Computed values

formula; symmetry; system; theory; mean atomic volume [Å³/atom]; measured
CuCaSb; P4/nmm; -; SevenNet-l3i5 (machine-learned potential); 23; CuCaSb (P63/mmc): volume = 23.29 Å³/atom (diffraction)
alpha-B6O; -; at a pressure of 2 GPa; PET-MAD-S 1.6 (machine-learned potential); 7; B6O (R-3m) at ambient pressure: volume = 7.37 Å³/atom (diffraction)
W2SSe3; P-1; -; rVV10; 22; -
Cu2GaAl3; P-4m2; -; PBEsol; 16; -
Sb3O4Br; P4/mmm; -; PBEsol+D3; 16; -
PtCuSb; F-43m; -; HSE06; 19; -
Pt3Ta; Fmmm; -; vdW-DF2; 17; Pt3Ta (Pmmn): volume = 15.39 Å³/atom (diffraction)
TiNbGe2Si2; C2; -; PBEsol; 15; -
GaCu2ScO4; P-3m1; -; r2SCAN+D3(BJ)-ATM; 12; -
Na3H2F; I4/mmm; -; vdW-DF2; 13; -
Al3Rh4Ti; I4/mmm; -; r2SCAN; 14; -
Pt3Ru6NbTa2; C2/m; at a pressure of 2 GPa; PBEsol; 14; -
InZnZr2Sc8; I4/mmm; -; r2SCAN; 23; -
ZnBa2Te2F2; P-4m2; -; PBEsol; 26; -
CuCa; Pm-3m; -; HSE06; 24; -
Al3In2PAs4; I-4m2; at a pressure of 8 GPa; r2SCAN; 22; -
TiVSiC3; P3m1; at a pressure of 6 GPa; r2SCAN; 11; -
GaSc5N6; Pmmm; -; HSE06; 11; -
Al2In2SbAs3; P-4m2; uniaxial strain ε = +1.5% along [001]; HSE06; 27; -
AuCd-type IrMo; -; uniaxial strain ε = -3% along [001]; HSE06; 14; unstrained IrMo (Pmma): volume = 14.64 Å³/atom (diffraction)
Ni2Mo; Fd-3m; -; MS2; 12; -
SnInS3; P-31m; -; HSE06+D3(BJ); 23; -
Ga2CuLiSe2S2; C2; -; HSEsol; 20; -
WTaN2; Cmc21; -; BEEF-vdW; 11; -
LuO2; C2/m; -; r2SCAN; 12; -
Mg4Te5O3; R3; -; PET-OMAD-S (machine-learned potential); 20; -
BeLiSb; F-43m; -; r2SCAN; 18; BeLiSb (P63mc): volume = 16.78 Å³/atom (diffraction)
Sn2Ir3Ti3Li3Si; Imm2; -; LDA; 14; -
Ga3In2As4Sb; R3m; +2% isotropic strain within the (0001) plane; SG4; 27; -
NaK2I3; I4/mmm; -; LDA; 36; -
BaSr3AsBiO; I4mm; -; SevenNet-l3i5 (machine-learned potential); 32; -
double perovskite NbLa2LiO6; -; +0.5% isotropic strain within the (001) plane; MACE-MPA-0 (machine-learned potential); 13; -